compound, space group, system, functional, remark, highest zone-center phonon [cm⁻¹], observed
Gd₃Se₂F₄, #139, -, PBEsol, without LO-TO splitting, 345, -
anti-CdCl2-type cesium monoxide, -, +3% biaxial strain in the (0001) plane, PET-OMat-S (machine-learned potential), without LO-TO splitting, 243, -
Ta3W2Mo, Cmmm, -, EAM (force field), without LO-TO splitting, 220, -
Hg₄Mg₂SeTe₅, #8, -, PET-MAD-S 1.6 (machine-learned potential), without LO-TO splitting, 265, -
MgHf₂Pt₄Zn, #166, -, PBEsol, without LO-TO splitting, 288, -
C₁₀H₁₂Br₂CuN₄O₂, #2, at 4 GPa, rVV10, without LO-TO splitting, 3152, -
C₆H₁₅N₃O₇, #4, at 1.5 GPa, PET-OMat-S+D3(BJ) (machine-learned potential), without LO-TO splitting, 3341, -
C₄Te₆, #14, -, rVV10, without LO-TO splitting, 1379, -
InGaSeTe, #160, -, r2SCAN+D3(BJ), without LO-TO splitting, 258, -
2H-indium monoarsenide, -, -, LDA, without LO-TO splitting, 221, "InAs (P63mc): highest zone-centre phonon 217.2 cm⁻¹ (nanostructure, 78 K, Raman scattering)"
Mn₂Cu₉Sb, #123, -, SevenNet-0 (machine-learned potential), without LO-TO splitting, 226, -
TaMoReSe₆, #8, -, SevenNet-0+D3(BJ) (machine-learned potential), without LO-TO splitting, 281, -